{"compound": "SnS", "space_group": "P3m1", "system": "+0.75% biaxial strain in the (0001) plane", "method": "r2SCAN+rVV10", "calculated bandgap energy [eV]": 0.32, "measured": "unstrained SnS (Pnma): band gap = 1.1 eV"}
{"compound": "ZnNa2KH5", "space_group": "Immm", "system": "-1.5% biaxial strain in the (001) plane, other dimensions held", "method": "r2SCAN+D3(BJ)-ATM", "E(ε) − E(0) [meV atom⁻¹]": 1.533, "⟨σ_∥⟩ (tension positive) [GPa]": -1.349}
{"compound": "ZnRuTi2", "space_group": "P4/mmm", "system": "+2% uniaxial strain along [001]", "method": "rev-vdW-DF2", "calculated bandgap energy [eV]": 0.00}
{"compound": "InScHf6N2", "space_group": "Amm2", "method": "r²SCAN", "density of states within about 0.4 eV of the Fermi energy [states/eV per atom]": 0.564, "highest Gamma-point phonon wavenumber of the calculated cell [cm⁻¹]": 571.8, "mixing energy relative to Hf3InN and Hf3ScN in the Cmcm structure [meV atom⁻¹]": 24.82}
{"compound": "wurtzite CdSe", "space_group": "P63mc", "system": "-0.5% biaxial strain in the (11-20) plane", "method": "GGA-PBEsol", "volume per atom [Å³/atom]": 28.0, "measured": "unstrained CdSe (P63mc): volume = 28.05 Å³/atom (diffraction)"}
{"compound": "AlB2As3", "space_group": "I-4m2", "system": "at 10 GPa", "method": "PET-OMat-S (machine-learned potential)", "isotropic average of the lattice thermal conductivity tensor at 300 K [W/mK]": 86.31, "phonon thermal conductivity κ_ph in the plane normal to c at 300 K [W/mK]": 104.5, "c-axis κ_lat at 300 K [W/mK]": 49.87, "mean phonon thermal conductivity κ_ph at 300 K, excluding phonon-isotope scattering [W/mK]": 87.56}
{"compound": "NbBaP2O8", "space_group": "C2/m", "system": "+0.75% uniaxial strain along [100]", "method": "r²SCAN", "remark": "doubtful: a missing or small moment may come from starting with too little spin, or none", "density of states within about 0.4 eV of the Fermi energy [states/eV per atom]": 0.435}
{"compound": "B3N2P", "space_group": "C222", "system": "at 1.5 GPa", "method": "GGA-PBEsol", "remark": "without LO-TO splitting", "maximum zone-center phonon frequency (no LO-TO splitting) [cm⁻¹]": 1095}
{"compound": "Zr2AgIn", "space_group": "Cmmm", "method": "PET-OMAD-S (machine-learned potential)", "volume per atom [Å³/atom]": 20.2}
{"compound": "Al2In2P3As", "space_group": "P-4m2", "method": "PET-MAD-S 1.6 (machine-learned potential)", "min. optical phonon freq. at Γ (imag. as negative) [cm⁻¹]": 51.84}
{"compound": "TaCdN2", "space_group": "I4_1/amd", "method": "PET-MAD-S 1.6 (machine-learned potential)", "volume per atom [Å³/atom]": 11.8}
{"compound": "Au3Cs3P2", "space_group": "R-3m", "system": "+2.25% uniaxial strain along [11-20], other dimensions held", "method": "DD-PBE0", "calculated smallest direct gap [eV]": 2.046}
{"compound": "Hf4AsGeN2", "space_group": "P-6m2", "method": "OFR2", "density of states within about 0.2 eV of the Fermi energy [states/eV per atom]": 0.284}
{"compound": "In2Al5N4As3", "space_group": "R3m", "method": "GGA-PBEsol", "density of states within about 0.4 eV of the Fermi energy [states/eV per atom]": 0.246}
{"compound": "Sn2Ca", "space_group": "P-3m1", "system": "+4.5% uniaxial strain along [11-20]", "method": "PET-OMat-S (machine-learned potential)", "volume per atom [Å³/atom]": 31.0}
{"compound": "anticotunnite Li2S", "method": "HSE", "calculated bandgap energy [eV]": 4.93}
{"compound": "Al3CuRh2", "space_group": "P3m1", "method": "HSE", "density of states within about 0.2 eV of the Fermi energy [states/eV per atom]": 0.476}
{"compound": "Ag2P2O7", "space_group": "C2/m", "system": "+2.25% shear strain between [001] and [010]", "method": "rVV10", "density of states within about 0.4 eV of the Fermi energy [states/eV per atom]": 0.315}
{"compound": "B4N2PAs", "space_group": "P3m1", "method": "LDA", "ΔE_f [eV per atom]": -0.21}
{"compound": "GaIn6As3Sb4", "space_group": "Cm", "system": "at 2 GPa", "method": "HSE", "calculated smallest direct gap [eV]": 0.297}
{"compound": "Zn3HfLi2", "space_group": "P4/mmm", "method": "optB86b-vdW", "density of states within about 0.4 eV of the Fermi energy [states/eV per atom]": 0.503}
{"compound": "B-V2O5", "space_group": "C2/c", "method": "PBE0", "volume per atom [Å³/atom]": 10.2, "measured": "V2O5 (Pmmn): volume = 12.91 Å³/atom (diffraction)"}
{"compound": "ordered In0.75Al0.25Bi", "space_group": "P-43m", "method": "GGA-PBEsol", "ΔE_f [eV per atom]": 0.07}
{"compound": "MoHfN2", "space_group": "Pnnm", "method": "GGA-PBEsol", "min. optical phonon freq. at Γ (imag. as negative) [cm⁻¹]": 125.1}
{"compound": "Sn2As2Te5", "space_group": "Cm", "method": "GGA-PBEsol", "min. optical phonon freq. at Γ (imag. as negative) [cm⁻¹]": -46.89}
{"compound": "CuBa4LiC2O10", "space_group": "I-42m", "system": "+1.5% uniaxial strain along [100]", "method": "HSE", "remark": "without LO-TO splitting", "maximum zone-center phonon frequency (no LO-TO splitting) [cm⁻¹]": 1497}
{"compound": "GeO2", "space_group": "Pna2_1", "system": "-1% uniaxial strain along [100]", "method": "GGA-PBEsol", "remark": "without LO-TO splitting", "maximum zone-center phonon frequency (no LO-TO splitting) [cm⁻¹]": 912, "measured": "unstrained GeO2 (rutile, P42/mnm): highest zone-centre phonon = 870 cm⁻¹ (single crystal, nonpolarized backscattering Raman)"}
{"compound": "rhombohedral double perovskite TaBiBa2O6", "system": "+2% biaxial strain in the (10-10) plane", "method": "r²SCAN", "remark": "without LO-TO splitting", "maximum zone-center phonon frequency (no LO-TO splitting) [cm⁻¹]": 758}
{"compound": "ST12 Ge", "system": "+1.12% shear strain between [110] and [001]", "method": "HSE", "nearest-neighbor distance averaged over all atoms [angstrom]": 2.484, "minimum distance from Ge to its nearest neighbors [angstrom]": 2.481, "largest Ge–ligand distance in the first coordination shell [angstrom]": 2.517}
{"compound": "NiCoGeSi3", "space_group": "R3m", "system": "+0.8% uniaxial strain along [0001]", "method": "r²SCAN", "min. optical phonon freq. at Γ (imag. as negative) [cm⁻¹]": 105.8}
{"compound": "GaInAg2Te4", "space_group": "I-4", "system": "at 2 GPa", "method": "GGA-PBEsol", "volume per atom [Å³/atom]": 30.2}
{"compound": "Ga2Al3P5", "space_group": "I-4m2", "system": "on the lattice of Ga2Al3As5", "method": "r²SCAN", "min. optical phonon freq. at Γ (imag. as negative) [cm⁻¹]": 81.92}